Calculated properties

compound  space group  system  theory  mean atomic volume [Å³ per atom]  observed
BiBa2SbO6  R-3  -  SevenNet-0 (machine-learned potential)  16  volume 15.66 Å³/atom (diffraction)
InAuO2  R-3m  -  r2SCAN  15  -
Rb5PH2  P4/mmm  -  PBE+D3(BJ)  37  -
Al2YLuO6  R32  -1% biaxial strain in the (0001) plane  PET-MAD-S 1.6+D3(BJ) (machine-learned potential)  10  -
CoW5  Cmmm  at 5 GPa  EAM (force field)  15  -
BiCaLi  F-43m  -  MACE-MPA-0 (machine-learned potential)  31  -
OsMn2Pr2B5  C2  -  PBE  13  -
ordered Hf0.75Ti0.25N  P2_1/m  -1.2% biaxial strain in the (100) plane  PET-OMat-S (machine-learned potential)  11  -
HfTa2NbN4  P-6m2  +3.6% biaxial strain in the (0001) plane  PET-OMat-S (machine-learned potential)  12  -
ordered PtGe0.5Si0.5  Pmm2  -  PET-OMat-S (machine-learned potential)  17  -
GeSb2Se4  I-4m2  -  PW91  27  -
GaZn2Si  Fm-3m  at 12 GPa  PET-OMat-S (machine-learned potential)  15  -
Zr2SrBaO6  Amm2  -  PBE  15  -
Zr2GeSiO8  Cmmm  -  MACE-MPA-0 (machine-learned potential)  11  -
InBP2  P3m1  +2% uniaxial strain along [0001]  r2SCAN  18  -
SnSi4  R-3m  -  PET-OMat-S (machine-learned potential)  23  -